With PBEsol+D3, we obtain for GeO2 [#15] a formation energy of -1.57 eV/atom. Experimentally, GeO2 (phase not stated) has a formation enthalpy of -538 kJ/mol (298 K). With GW (G₀W₀@PBE), we obtain for antiperovskite Ca3SbN a calculated electronic band gap of 0.83 eV. With GGA-PBEsol, we obtain for NaSi2 [#213] (remark: without LO-TO splitting) a top zone-centre optical mode of 479 1/cm. Calculations on Ag2CuAl [#123] (pressurized to 16 GPa) with GGA-PBEsol yield a relative change in volume ΔV/V0 of -9.277 %. Calculations on MgVPI [#123] with r2SCAN meta-GGA (remark: doubtful: it includes the strain energy of another functional's geometry) yield a formation energy of -0.32 eV/atom. With GGA-PBE, we obtain for SiSn [Amm2] a N(E) within ~0.2 eV of EF of 0.416 states/eV per atom. With PET-OMat-S (machine-learned potential), we obtain for Fe2Co3Pt3 [#99] (uniaxial strain ε = -0.5% along [100]) a ΔE vs. the undeformed cell of 0.144 meV/atom and an applied uniaxial stress (σ > 0 for tension) of -0.732 GPa. With HSE06@PBE, we obtain for Li6S2HI [#5] (-1.5% equibiaxial strain in (001)) a calculated electronic band gap of 4.00 eV. With PW91, we obtain for Ba2FeMoO6 [P4/mmm] a N(E) within ~0.2 eV of EF of 0.263 states/eV per atom, a spin polarization ratio near the Fermi energy of -39.99 % and a max. atomic spin moment ms of 3.470 Bohr magnetons. Experiment gives Ba2FeMoO6 (Fm-3m) an ordered moment of 4.1 μB (for Fe, 10 K, neutron powder diffraction). With GGA-PBE, we obtain for TaNb3P4 [Pm] a formation energy of -0.40 eV/atom. Calculations on BaNiSe2 [#166] (-1% equibiaxial strain in (0001)) with SevenNet-l3i5 (machine-learned potential) yield a volume of 24.4 Å^3/atom. With r2SCAN meta-GGA, we obtain for an ultrathin sheet of Sb2Se2Te (isotropic in-plane strain of +2.25%) (remark: doubtful: it includes the strain energy of another functional's geometry) a ΔE vs. the undeformed cell of 0.099 meV/atom. Calculations on NaYBi6 [#123] (pressurized to 6 GPa) with GGA-PBEsol yield a relative change in volume ΔV/V0 of -8.833 %. With GFN1-xTB (tight binding), we obtain for ZrPt2Se6 [P-3m1] (remark: doubtful: it relaxed to a cell whose proportions differ from the given one's by over 8%) a volume of 20.3 Å^3/atom. With rev-vdW-DF2, we obtain for CoSbO3 [#99] (-1.6% equibiaxial strain in (001)) a net magnetization of 0.00 μB/atom. Calculations on GaAlPSb [#25] with optB88-vdW yield an isotropic shear modulus μ (Hill approximation) of 37.28 GPa, a VRH Young's modulus of 92.52 GPa, a νH of 0.241, a Vickers hardness HV from an empirical formula of 5.629 GPa and a longitudinal sound velocity vl (polycrystalline) of 5.167 km/s.